DFT results

[mBEEF] LiMn₃S₄F₂ (P3̄m1, #164), Se incorporated on the S sublattice (Se_S) (3-fold site), 1 out of 12: mean density of states in a window of roughly ±0.4 eV centred on E_F = 0.236 states/eV per atom, spin polarization around the Fermi energy = 95.23 %, net spin magnetization integrated over the cell = 36 μ_B, maximum site-projected spin moment = 4.372 μ_B
[r2SCAN+rVV10] CoTe (P4/nmm, #129), two-dimensional (2D) nanosheet, layer count 3: mean density of states in a window of roughly ±0.2 eV centred on E_F = 0.914 states/eV per atom
[r2SCAN] ZrSn₂S₅Se (Cm, #8), two-dimensional (2D) nanosheet, 1-layer slab (remark: doubtful: it includes the strain energy of another functional's geometry): ΔH_f = -0.86 eV per atom
[r2SCAN] BaI4 (P-1), (100) surface, 5.7 Å film: surface formation energy = 0.13 J/m^2
[PET-OMat-S (machine-learned potential)] Mg5PdCu4 (P4/mmm): ΔH_f = -0.22 eV per atom
[PBEsol] MgRh3In2 (Cmmm), (010) surface, 20.1 Å film: surface formation energy = 1.67 J/m^2
[r2SCAN+rVV10] Pb₂CdO₂I₂ (C2/m, #12): calculated band-gap energy = 2.54 eV
[HSE06] Au₂ZnAl₂(010) slab (Pmmn, #59), 4.3-Å-thick slab (remark: doubtful: it includes the strain energy of another functional's geometry): surface formation energy = 0.93 J/m^2
[SOGGA] Cs₂TlCl₅(100) slab (I4mm, #107), 15.4-Å-thick slab: electron affinity (EA) = 4.60 eV
[revTPSS] Hf₃Ru₂Ir (P4/mmm, #123), neutral Ru antisite on the Ir site (Ru_Ir), 24-site supercell: mean density of states in a window of roughly ±0.4 eV centred on E_F = 0.506 states/eV per atom
[r2SCAN] Hf3Rh2NiGa2Al (Cm), neutral Hf vacancy (site 2 of 2), 27-atom cell, from the pure elements: E_form = 3.62 eV
[MS0] Cs₂LuAgCl₆ (Fm3̄m, #225), neutral Cs vacancy (V_Cs), 40-site supercell: net spin magnetization integrated over the cell = 0.999 μ_B, maximum site-projected spin moment = 0.125 μ_B
[r2SCAN] InAlGa₃Sb₅ (Cm, #8): hole effective mass (harmonic mean over directions) = 0.081 m_e, median photon energy hν for optical transitions = 3.355 eV, mixing enthalpy with respect to Imm2 InAl₄Sb₅ and Imm2 InGa₄Sb₅ = 2.445 meV/atom
[HSE06] Sr5As3 (P63/mcm), Si substituting for As, 1 in 12: substitutional energy = 2.17 eV
[r2SCAN+rVV10] Ca₅MnP₄(010) slab (Cm, #8), 6.1-Å-thick slab (remark: not the ground state; doubtful: it includes the strain energy of another functional's geometry): surface formation energy = 1.33 J/m^2
[r2SCAN] ordered Mg₂.₅Zn₀.₅Ag₂(110) slab (P4/mmm, #123), 9.4-Å-thick slab (remark: doubtful): E_vac − E_F = 4.04 eV
[r2SCAN] La3Pd5Si (C2/m): lattice parameter along the a axis = 10.72 Å, cell length b = 13.19 Å, c = 7.486 Å
[r2SCAN] ZrNi4Ga (F-43m), neutral Zr vacancy, 24-atom cell: mean density of states in a window of roughly ±0.4 eV centred on E_F = 0.760 states/eV per atom
[PBEsol] ZrAgAl(112̄0) slab (P6̄m2, #187), 11.2-Å-thick slab: mean density of states in a window of roughly ±0.2 eV centred on E_F = 0.892 states/eV per atom
[LDA] scheelite-type CaMoO₄ (I4₁/a, #88), Ba incorporated on the Ca sublattice (Ba_Ca), 1 out of 8: calculated maximum gap around the Fermi energy = 3.434 eV, calculated energy gap between occupied and unoccupied states = 3.434 eV [experimental value: undoped CaMoO4 (tetragonal scheelite, I41/a): band gap = 4.5 eV (single crystal, optical absorption)]
[PET-OMat-S+D3(BJ) (machine-learned potential)] H₈CdC₄N₆S₄ (P1̄, #2), neutral S self-interstitial (Sᵢ), 46-atom host supercell, chemical potentials taken from the elemental phases: E_form = 1.08 eV
[HSE06] Sc₂ZnGa, film with its surfaces parallel to the (110) planes, around 9 angstroms thick, outermost gallium swapped out for indium: calculated band-gap energy = 0.00 eV
[r2SCAN+rVV10] CdBr2, Tl substituting for Cd in a sheet, 1 in 12: net spin magnetization integrated over the cell = 1 μ_B, maximum site-projected spin moment = 0.303 μ_B
[r2SCAN+D3(BJ)] ScAs3S6 (P21/m), Sb substituting for As (site 3 of 3), 1 in 12: substitutional energy = -0.49 eV
[PBEsol] ordered AlAs₀.₅Sb₀.₅ (Pmm2, #25), neutral H interstitial (Hᵢ), 48-atom host supercell, chemical potentials taken from the elemental phases (remark: doubtful): E_form = 1.01 eV
[MACE-MPA-0 (machine-learned potential)] Zr₃C₂Sn (P6₃/mmc, #194), Sc incorporated on the Zr sublattice (Sc_Zr) (3-fold site), 1 out of 18: substitutional energy = 0.17 eV
[rev-vdW-DF2] Rh2Pt (I4/mmm), (100) surface, 9.5 Å film (remark: doubtful): mean density of states in a window of roughly ±0.2 eV centred on E_F = 1.773 states/eV per atom
[TPSSh] InGa₃Se₃S (R3m, #160): calculated maximum gap around the Fermi energy = 1.554 eV, calculated energy gap between occupied and unoccupied states = 1.554 eV
[PBEsol] CoCu3Al4 (P4/mmm): calculated band-gap energy = 0.00 eV
[PBEsol+D3(BJ)] K2SBrCl5 (I4mm): volume = 24.0 Å³/atom
[LDA] ZnAs₄ (P2₁/c, #14): mean density of states in a window of roughly ±0.4 eV centred on E_F = 0.139 states/eV per atom
[r2SCAN] Sr₄ZnIn(110) slab (P4/mmm, #123), 5.6-Å-thick slab: mean density of states in a window of roughly ±0.2 eV centred on E_F = 0.876 states/eV per atom